Simulation summary

r2SCAN run on Ca3Hf5C5O3 [R3m] finished: formation energy from the elements = -1.73 eV per atom
r2SCAN run on Ni3Sn-type Al₃La [No. 194] finished: formation energy from the elements = -0.48 eV per atom [expt.: formation enthalpy = -176 kJ/mol, or -0.456 eV/atom (powder, direct calorimetry)]
r2SCAN run on GeTi [No. 198] finished: formation energy from the elements = -0.47 eV per atom
r2SCAN run on La₂Ru [No. 136] finished: formation energy from the elements = -0.28 eV per atom
r2SCAN run on GaNaTe₂ [No. 140] finished: formation energy from the elements = -0.72 eV per atom
r2SCAN+rVV10 run on S₃Sn₂ [No. 148] finished: formation energy from the elements = -0.42 eV per atom [expt.: S3Sn2 (Pnma): formation enthalpy = -63 kcal/mol (298 K)]
r2SCAN run on BeCu₄ [No. 12] finished: formation energy from the elements = -0.03 eV per atom
r2SCAN run on GaVO4 [C2/m] finished: formation energy from the elements = -2.28 eV per atom
r2SCAN+rVV10 run on Cl₆K₃MgNa [No. 167] finished: formation energy from the elements = -2.28 eV per atom
r2SCAN run on Mg₃Pd₂ [No. 127] finished: formation energy from the elements = -0.55 eV per atom
r2SCAN+U+rVV10 run on N₂NiO₆ [No. 14] finished: formation energy from the elements = -0.59 eV per atom [expt.: N2NiO6 (phase not stated): formation enthalpy = -99.2 kcal/mol (298 K)]
r2SCAN run on N₂NaV [No. 146] finished: formation energy from the elements = -0.87 eV per atom
r2SCAN+U run on Cu₃Mn₂O₁₂Ta₂ [No. 201] finished: formation energy from the elements = -2.00 eV per atom
r2SCAN run on C₆In₄Mg₂Mo₆Sc₃ [No. 165] finished: formation energy from the elements = -0.29 eV per atom
r2SCAN+rVV10 run on ordered Ga₂.₅Al₁.₅F₁₁ [No. 1] finished: formation energy from the elements = -3.23 eV per atom
r2SCAN+rVV10 run on AgAlBeMgTe₄ [No. 7] finished: formation energy from the elements = -0.55 eV per atom
PBEsol run on Zr₇Pb₃C₄H₄ [No. 166] finished: formation energy from the elements = -0.75 eV per atom
r2SCAN run on AsCs₅Mo₄O₁₆ [No. 1] finished: formation energy from the elements = -2.12 eV per atom
HSE06 run on Al₂CaO₄ [No. 11] finished: formation energy from the elements = -3.03 eV per atom [expt.: Al2CaO4 (orthorhombic): formation enthalpy = -2326 kJ/mol, or -3.444 eV/atom]
r2SCAN run on CoSeY₂ [No. 63] finished: formation energy from the elements = -1.07 eV per atom
r2SCAN run on rocksalt CW, NM calculation finished: formation energy from the elements = 0.32 eV per atom [expt.: CW (simple hexagonal metal sublattice, P-6m2): formation enthalpy = -41 kJ/mol, or -0.21 eV/atom (298 K)]
r2SCAN run on Li2TiSiO5 [P4/nmm] finished: formation energy from the elements = -2.95 eV per atom
r2SCAN run on BBe₂LiO₄ [No. 121] finished: formation energy from the elements = -2.73 eV per atom
r2SCAN+rVV10 run on ordered GaW₁.₅Mo₁.₅Te₃ [No. 174] finished: formation energy from the elements = -0.11 eV per atom
PBEsol run on ordered Hf₀.₅Ti₀.₅C [No. 166] finished: formation energy from the elements = -0.91 eV per atom
r2SCAN run on BeGaGe₄HNa₄O₁₃ [No. 1] finished: formation energy from the elements = -1.95 eV per atom
r2SCAN run on GdO₂₄Sc₁₅ [No. 148] finished: formation energy from the elements = -3.84 eV per atom
r2SCAN+rVV10 run on Cl₇Cs₃Sn₂ [No. 139] finished: formation energy from the elements = -1.80 eV per atom
r2SCAN+rVV10 run on Al₂Cs₃F₆H₃ [No. 176] finished: formation energy from the elements = -2.48 eV per atom
r2SCAN+rVV10 run on LaNi₃ [No. 51] finished: formation energy from the elements = -0.21 eV per atom [expt.: LaNi3 (R-3m): formation enthalpy = -84.1 kJ/mol]
r2SCAN+rVV10 run on CdLi₂SnTe₄ [No. 31] finished: formation energy from the elements = -0.64 eV per atom
r2SCAN+U run on K₂O₈V₃ fresnoite finished: formation energy from the elements = -2.44 eV per atom